Computed values

Calculations on D024 TiPd3 (space group P63/mmc) with DFT (r2SCAN) yield a lattice parameter a of 5.520 Å and a cell length c of 9.020 Å. In the lab, it shows a = 5.489, c = 8.964 Å (DO24).
Calculations on monoclinic thorium dicarbide with DFT (r2SCAN) yield a lattice parameter a of 6.743 Å, a b of 4.251 Å, a cell length c of 6.744 Å and a β of 103.31 deg. Experiment gives it a = 6.691, b = 4.231, c = 6.744 Å (monoclinic C2/c, powder, on the paper's own axes).
Calculations on HfMo2 (space group Fd-3m) with DFT-PBEsol yield a lattice parameter a of 7.491 Å. In the lab, it shows a = 7.555 Å (η, MgCu2 type).
With revTPSS, we obtain for spessartine (Mn3Al2Si3O12) a lattice parameter a of 11.641 Å. In experiments on it, a = 11.62 Å (291.9 K, X-ray powder diffraction at 18.7 °C).
With DFT (LDA), we obtain for orthorhombic LuFeO3 (space group Pnma, No. 62) a lattice parameter a of 5.410 Å, a b of 7.145 Å and a cell length c of 4.923 Å. When it is measured, a = 5.215, b = 5.554, c = 7.564 Å (orthorhombic perovskite, Pbnm setting, powder XRD, on the paper's own axes).
Calculations on double perovskite Sr2CaWO6 (space group P2_1/c, No. 14) with MS2 yield a lattice parameter a of 5.752 Å, a b of 5.879 Å, a cell length c of 10.015 Å and a β of 125.22 deg. Experiment gives Sr2CaWO6 (P21/c) a = 5.77, b = 5.854 Å (powder X-ray diffraction, on the paper's own axes).
Calculations on NaCl-type thulium monoarsenide with B3LYP yield a lattice parameter a of 5.791 Å. In the lab, it shows a = 5.711 Å (NaCl type).
With DFT (r2SCAN), we obtain for BaNd2ZnO5 (space group I4/mcm) a lattice parameter a of 6.771 Å and a cell length c of 11.561 Å. Measurements on it find a = 6.763, c = 11.542 Å (300 K, neutron and synchrotron X-ray powder diffraction).
With optB86b-vdW, we obtain for Au3 Tm1 (space group Pmmn, No. 59) a lattice parameter a of 4.962 Å, a b of 6.051 Å and a cell length c of 5.087 Å. Experimentally, it has a = 5.068, b = 6.03, c = 4.93 Å (diffraction, on the paper's own axes).
With rVV10, we obtain for SmScO3 (space group Pnma) a lattice parameter a of 5.833 Å, a b of 8.033 Å and a cell length c of 5.569 Å. As measured, it has a = 5.759, b = 7.963, c = 5.528 Å (orthorhombic perovskite, Pnma setting, powder X-ray diffraction, on the paper's own axes).
With vdW-DF2, we obtain for rock-salt NaBr (space group Fm-3m) a lattice parameter a of 6.045 Å. Experimentally, NaBr (Fm-3m) has a = 5.97 Å (rock-salt, 298 K).
Calculations on fct iron platinum with DFT-PBE yield a lattice parameter a of 2.729 Å and a cell length c of 3.764 Å. When it is measured, a = 2.719, c = 3.722 Å (ordered FePt, small tetragonal cell).
Calculations on Ta (space group Im-3m) with rVV10 yield a lattice parameter a of 3.339 Å. As measured, Ta (Im-3m) has a = 3.304 Å (X-ray powder diffraction).
Calculations on melilite-type Ca2ZnSi2O7 with HSE06+D3 yield a lattice parameter a of 7.760 Å and a cell length c of 4.956 Å. Experimentally, it has a = 7.828, c = 5.014 Å (diffraction).
With PBE0, we obtain for rhombohedral germanium(II) telluride a lattice parameter a of 4.173 Å and a cell length c of 11.120 Å. When GeTe (R3m) is measured, a = 4.173, c = 10.691 Å (300 K, diffraction).
With vdW-DF2, we obtain for Ba2GaSe4 (space group P21/c) a lattice parameter a of 13.654 Å, a b of 6.657 Å, a cell length c of 21.594 Å and a β of 105.04 deg. In the lab, Ba2GaSe4 (P21/c) shows a = 13.239, b = 6.431, c = 20.643 Å (single crystal, single-crystal X-ray diffraction, on the paper's own axes).
Calculations on silicon(IV) iodide (space group Pa-3, No. 205) with PBE0 yield a lattice parameter a of 12.978 Å. Experiment gives it a = 12.01 Å (cubic).
Calculations on wolframite indium orthotantalate (space group P2/c, No. 13) with PBE0 yield a lattice parameter a of 4.835 Å, a b of 5.797 Å, a cell length c of 5.163 Å and a β of 91.34 deg. Experimentally, it has a = 4.826, b = 5.775, c = 5.155 Å (wolframite, powder XRD, on the paper's own axes).
With RPBE, we obtain for Ag1 Hf1 (space group P4/nmm, No. 129) a lattice parameter a of 3.471 Å and a cell length c of 6.743 Å.
Calculations on NaIn(TeO3)2 (space group Pbca) with MS2 yield a lattice parameter a of 8.227 Å, a b of 13.594 Å and a cell length c of 10.686 Å. When it is measured, a = 8.265, b = 13.568, c = 10.673 Å (298 K, diffraction, on the paper's own axes).
With DFT (r2SCAN), we obtain for thallium arsenic selenide (space group R3m, No. 160) a lattice parameter a of 10.081 Å and a cell length c of 7.191 Å. As measured, it has a = 9.8, c = 7.08 Å.
With B3LYP, we obtain for LaOs4Sb12 (space group Im-3) a lattice parameter a of 9.480 Å. When LaOs4Sb12 (Im-3) is measured, a = 9.303 Å (filled skutterudite).
Calculations on beta-pyrochlore RbOs2O6 with r2SCAN+rVV10 yield a lattice parameter a of 10.081 Å. Measurements on it find a = 10.114 Å (β-pyrochlore).
With hybrid DFT (HSE06), we obtain for S4 Ta1 Tl3 (space group I-43m, No. 217) a lattice parameter a of 7.805 Å. Measurements on it find a = 7.67 Å (diffraction).
Calculations on α-cadmium(II) sulfate with BEEF-vdW yield a lattice parameter a of 6.602 Å, a b of 4.897 Å and a cell length c of 4.920 Å. Measurements on it find a = 6.558, b = 4.698, c = 4.719 Å (diffraction, on the paper's own axes).
Calculations on calcium boride (space group Pm-3m, No. 221) with vdW-DF3-opt2 yield a lattice parameter a of 4.126 Å. Measurements on it find a = 4.145 Å (cubic).
Calculations on Cu2 Sc1 (space group I4/mmm, No. 139) with r2SCAN+D4 yield a lattice parameter a of 3.254 Å and a cell length c of 8.298 Å.
Calculations on lanthanum copper oxysulfide (space group P4/nmm, No. 129) with BEEF-vdW yield a lattice parameter a of 4.023 Å and a cell length c of 8.599 Å. In experiments on LaCuOS (P4/nmm), a = 4, c = 8.53 Å.
With r2SCANh, we obtain for cesium vanadium trioxide (space group Pbcm, No. 57) a lattice parameter a of 5.455 Å, a b of 12.291 Å and a cell length c of 5.767 Å. Experimentally, it has a = 5.393, b = 12.249, c = 5.786 Å (diffraction, on the paper's own axes).
Calculations on BaNd2CuO5 (space group P4/mbm) with r2SCANh yield a lattice parameter a of 6.708 Å and a cell length c of 5.814 Å. As measured, it has a = 6.703, c = 5.819 Å (diffraction).
With PBE0, we obtain for B1 barium monoselenide a lattice parameter a of 6.636 Å. In the lab, it shows a = 6.59 Å (powder, X-ray diffraction).
Calculations on alpha-caesium chloride (space group Pm-3m, No. 221) with optB88-vdW yield a lattice parameter a of 4.104 Å. Measurements on it find a = 4.11 Å (CsCl type).